First-principles data

| Formula | Space group | System | Theory | Remark | Theoretical VBM–CBM gap [eV] | lab value |
|---|---|---|---|---|---|---|
| tetragonal NbVMo2 | P4/mmm, no. 123 | - | LDA | - | 0.0 | - |
| Ti2TaGe | Fm-3m | on the lattice of Ti2TaSn | LAK | - | 0.0 | - |
| tetragonal Cd2SiO4 (cadmium orthosilicate) | I4/mmm, no. 139 | - | HSE06 | - | 2.4 | - |
| trigonal LaSc2Al3N6 | P3m1, no. 156 | - | LDA | - | 0.0 | - |
| rhombohedral NbO (niobium(II) oxide) | R-3m, no. 166 | - | HSE06 | - | 0.0 | NbO (Pm-3m): band gap = 0 eV (a metal, no gap) |
| delafossite silver gallate | R-3m, no. 166 | - | LAK | - | 1.2 | band gap = 2.5 eV (3-layer polytype, powder, diffuse reflectance) |
| 2H-tungsten disulphide | - | - | BEEF-vdW | - | 1.4 | band gap = 1.4 eV (layered van der Waals crystal, 300 K, ionic liquid-gated ambipolar transistor transfer curves) |
| tetragonal WGe2 (tungsten digermanide) | I4/mmm, no. 139 | +1% uniaxial deformation along [110] | r²SCAN | - | 0.0 | - |
| B2PSb | R3m | +1% uniaxial strain along [0001] | PBEsol | doubtful: the gap is so narrow that the bands may be crossed or inverted | 0.1 | - |
| Mg3Sc4Hf | P4/mmm | - | LDA | - | 0.0 | - |
| cubic NbIrGe | F-43m, no. 216 | constrained to the NbIrSn lattice | r2SCANh | - | 1.4 | - |
| MgBeZnSe3 | P3m1 | - | HSE06 | - | 3.2 | - |
| tetragonal AlRh2Si | P4/mmm, no. 123 | - | optPBE-vdW | - | 0.0 | - |
| tetragonal Ag3H2F | I4/mmm, no. 139 | - | MVS | - | 1.2 | - |
| tetragonal ZrWCoSi2 | I-4m2, no. 119 | biaxially strained by +3% in the (110) plane, cell otherwise fixed | PBEsol+DMFT | - | 0.0 | - |
| MgBr2 | P63mc | - | mTASK | - | 8.2 | MgBr2 (P-3m1): band gap = 8.2 eV |
| trigonal InGaAsBi | P3m1, no. 156 | constrained to the InGaPBi lattice | rMS-RPBEl | - | 0.0 | - |
| rhombohedral Na3MoO3F3 | R3, no. 146 | - | HSE06 | - | 5.6 | - |
| tetragonal La3Si2N3O4 | I-4m2, no. 119 | - | r2SCAN+D3(BJ)-ATM | - | 1.4 | - |
| tetragonal copper cadmium germanium selenide | - | - | HSE12 | - | 1.2 | band gap = 1.14 eV (powder, external quantum efficiency edge) |
| tetragonal K2Na2SeTe | P4mm, no. 99 | - | PBEsol | - | 1.9 | - |
| orthorhombic Al3PSb2 | Imm2, no. 44 | biaxially strained by +4.5% in the (001) plane, cell otherwise fixed | r²SCAN | - | 1.2 | - |
| orthorhombic Sc3TaO7 | C222_1, no. 20 | - | GW (G₀W₀@PBEsol) | - | 5.2 | - |
| Sn2PtS3Se3 | P3m1 | +2.4% uniaxial strain along [0001] | rVV10 | doubtful: the gap is so narrow that the bands may be crossed or inverted | 0.0 | - |
| trigonal Al2InP3 | P3m1, no. 156 | - | PBEsol+D3 | - | 1.1 | - |
| tetragonal ScAl4Sb5 | I-4, no. 82 | - | HSE06 | - | 1.9 | - |
| Cs2Pd2PtSe4 | Fmmm | +0.75% biaxial strain in the (010) plane | PBE0 | - | 2.5 | - |
| tetragonal Ca2BeN2 | I4/mmm, no. 139 | - | HSE06 | - | 2.0 | - |
| hexagonal InGaO3 | P6_3/mmc, no. 194 | -0.75% uniaxial deformation along [11-20] | PBEsol | - | 1.5 | unstrained InGaO3 (β-Ga2O3 type, C2/m): band gap = 3.3 eV (approximate) |
| Ag2SnSb | R3m | - | MS1 | - | 0.0 | - |
| cubic CdO (cadmium(II) oxide) | Fm-3m, no. 225 | - | HSE06+D3(BJ) | - | 1.0 | optical gap = 2.1 eV (mostly optical data, may exceed electronic gap) |
| tetragonal BeZnSnPbAs4 | I-4, no. 82 | - | HSE12 | - | 0.7 | - |